With DFT-r2SCAN, we obtain for orthorhombic WMoSe4 (Cmm2, No. 35) a refractive indices for light polarised (along a) of 3.885, a refractive indices for light polarised (along b) of 2.473 and a refractive indices for light polarised (along c) of 3.855.
Calculations on monoclinic germanium oxide (Cc, No. 9) with DFT-r2SCAN yield a refractive indices for light polarised (at θ = 6° from z and φ = 0° from x) of 1.613, a refractive indices for light polarised (along b) of 1.614 and a refractive indices for light polarised (at θ = 84° from z and φ = 180° from x) of 1.621. Experimentally, GeO2 (P3221) has a refractive index of 1.695 (single crystal, at 589 nm, in the basal plane, polarizing microscope).
Calculations on tetragonal YSc(AsO4)2 (I-4m2, No. 119) with DFT-r2SCAN yield a refractive indices for light polarised (across c) of 1.849 and a refractive indices for light polarised (along c) of 1.987.
Calculations on monoclinic (H3O)Al(H5O2)F5·2H2O (Pc, No. 7) with DFT-r2SCAN yield a refractive indices for light polarised (along b) of 1.400, a refractive indices for light polarised (at θ = 78° from z and φ = 0° from x) of 1.420 and a refractive indices for light polarised (at θ = 12° from z and φ = 180° from x) of 1.442.